{"compound": "cubic PbSnHfTiO6", "space_group": "F-43m, #216", "method": "PET-MAD-S 1.6 (machine-learned potential)", "volume per atom [Å³ per atom]": 13.0}
{"compound": "trigonal MgCd2SeTe2", "space_group": "P3m1, #156", "method": "DFT (PBE)", "a-axis lattice constant [Å]": 4.559, "c-axis lattice parameter [Å]": 11.10, "crystallographic density D_x [g/cm³]": 4.847, "mean nearest-neighbour (NN) spacing [Å]": 2.733}
{"compound": "monoclinic Sr2InTaO6", "space_group": "P21/c, #14", "method": "HSE06@PBE", "calculated electronic band gap [eV]": 6.00, "expt.": "band gap 3.84 eV (powder, diffuse reflectance)"}
{"compound": "tetragonal ZrOS", "space_group": "P4/nmm, #129", "system": "-3.6% biaxial strain in (110), no Poisson relaxation", "method": "GLLB-SC", "CBM effective mass [m0]": 0.38}
{"compound": "orthorhombic AlB3N4", "space_group": "Imm2, #44", "system": "external pressure of 2 GPa", "method": "r2SCAN meta-GGA", "remark": "doubtful", "reciprocal of the direction-averaged inverse hole effective mass [m0]": 1.143}
{"compound": "orthorhombic PbSi3C4", "space_group": "Amm2, #38", "system": "ordered Pm structure", "method": "PBE+D3", "remark": "doubtful: it includes the strain energy of another functional's geometry", "total-energy difference E − E(ordered Amm2) [meV atom⁻¹]": -0.002}
{"compound": "Mn6PtNiN2", "space_group": "P4/mmm", "system": "+2.4% biaxial strain in the (001) plane", "method": "PET-OMat-S (machine-learned potential)", "elastic strain energy [meV atom⁻¹]": 9.975, "half-trace of the in-plane stress tensor (compression negative) [GPa]": 5.654}
{"compound": "tetragonal Ba2HgZnO4", "space_group": "P4/mmm, #123", "method": "PET-OMat-S (machine-learned potential)", "frequency of the lowest Γ-point optical mode (negative values denote imaginary frequencies) [cm⁻¹]": 50.54}
{"compound": "SnPtS4", "system": "free-standing 2D crystal, uniaxial ε = +1% along the shortest lattice translation", "method": "HSE06 hybrid DFT", "E_vac − E_CBM [eV]": 4.65}
{"compound": "orthorhombic Si2CN4", "space_group": "Aea2, #41", "system": "under biaxial strain of +1.2% in the (001) plane", "method": "GFN1-xTB (tight binding)", "volume per atom [Å³ per atom]": 14.5}
{"compound": "CdHg2S3", "space_group": "P3m1", "method": "HSE06 hybrid DFT", "calculated electronic band gap [eV]": 0.90}
{"compound": "Fe3Se4", "space_group": "C2/m", "method": "DFT (PBEsol)", "crystallographic density D_x [g/cm³]": 7.543, "mean nearest-neighbour (NN) spacing [Å]": 2.342, "a-axis lattice constant [Å]": 11.78, "b lattice parameter [Å]": 3.430, "c-axis lattice parameter [Å]": 5.914, "cell angle beta (conventional cell) [deg]": 117.0, "expt.": "density 6.52 g/cm³ (monoclinic, pseudo NiAs type, powder, 293 K, X-ray density from cell, neutron diffraction), b = 3.532 Å (powder, diffraction, on the paper's own axes)"}